| crystal | symmetry | functional | remark | result | measured |
|---|---|---|---|---|---|
| Bi1 Ca3 I3 O3 | P2₁/m | DFT-HSE06 | - | calculated Eg (direct) 4.79 eV | - |
| KSnAs (potassium tin arsenide) | P6₃mc | DFT-HSE06 | - | calculated Eg (direct) 0.92 eV; calculated band-gap energy (incl. SOC) 0.87 eV | band gap = 0.65 eV (powder, diffuse reflectance) |
| LuAP (LuAlO₃) | P6₃/mmc | DFT-HSE06 | - | calculated Eg (direct) 5.66 eV; theoretical density 7.32 g/cm³; E_compound − E_competing phases 84 meV/atom | LuAlO3 (perovskite, Pnma): density = 8.34 g/cm³ (single crystal) |
| BaPrNiO₄ (barium praseodymium nickel oxide) | Amm2 | DFT-r2SCAN | 4f levels left out | calculated Eg (direct) 0.79 eV | - |
| B1 P2 Rb3 | C2/c | DFT-HSE06 | - | calculated Eg (direct) 2.57 eV | - |
| Tl₂Hg₃Se₄ (thallium mercury selenide) | C2/c | DFT-HSE06 | - | calculated Eg (direct) 1.91 eV | optical gap = 1.57 eV (at an unstated temperature) |
| ordered PdI₂.₅Br₀.₅ | Cc | DFT-HSE06 | - | calculated Eg (direct) 0.62 eV | - |
| Ra₃BaO₄ (radium barium oxide) | P6₃/mmc | DFT-HSE06 | - | calculated Eg (direct) 3.35 eV | - |
| As3 Cl2 Cs1 O4 | C2 | r2SCANh | - | calculated Eg (direct) 4.59 eV; theoretical density 3.66 g/cm³; E_compound − E_competing phases 24 meV/atom | - |
| Cs2LiAlF6 | Fm-3m | r2SCAN0 | - | calculated Eg (direct) 10.84 eV; theoretical density 4.56 g/cm³; E_compound − E_competing phases 83 meV/atom | - |
| silver periodate (AgIO₄) | I4₁/a | DFT-HSE06 | - | calculated Eg (direct) 1.96 eV | - |
| Ba1 Gd1 Na1 O6 W1 | F-43m | DFT-HSE06 | - | calculated Eg (direct) 3.89 eV | - |
| CsMgFeS₃ (cesium magnesium iron sulfide) | Cmcm | r2SCAN+rVV10 | - | calculated Eg (direct) 1.45 eV | - |
| KLiUF8 | I-4 | r2SCAN+U | - | calculated Eg (direct) 3.11 eV | - |
| O5 Ru1 S1 | C2/c | DFT-HSE06 | - | calculated Eg (direct) 2.23 eV | - |
| cesium fluorosulfate (CsSO₃F) | Ima2 | DFT-HSE06 | - | calculated Eg (direct) 7.21 eV; theoretical density 3.27 g/cm³; E_compound − E_competing phases -113 meV/atom | - |
| Mg2IrH5 | P4/nmm | DFT-HSE06 | - | calculated Eg (direct) 2.70 eV | - |
| CsCoO₂ (cesium cobalt oxide) | I-42d | DFT-HSE06 | - | calculated Eg (direct) 3.05 eV; theoretical density 5.17 g/cm³ | - |
| Tl₂Cu₂SnS₄ (thallium copper tin sulfide) | C222 | HSEsol | - | calculated Eg (direct) 1.57 eV; theoretical density 6.35 g/cm³; E_compound − E_competing phases 99 meV/atom | - |
| K4IrO4 | C2/m | DFT-HSE06 | - | calculated Eg (direct) 2.44 eV | - |
| P1 Te1 Th1 | P2₁/c | DFT-HSE06 | - | calculated Eg (direct) 0.69 eV; theoretical density 8.12 g/cm³; E_compound − E_competing phases -41 meV/atom | - |
| Cs2ThBr6 | Fm-3m | r2SCAN+rVV10 | - | calculated Eg (direct) 4.47 eV | - |
| Na₂UF₈ (sodium uranium fluoride) | I4/mmm | DFT-HSE06 | - | calculated Eg (direct) 4.67 eV | - |
| potassium manganese chloride (KMnCl₃) | Pnma | DFT-PBE | - | calculated Eg (direct) 2.61 eV | - |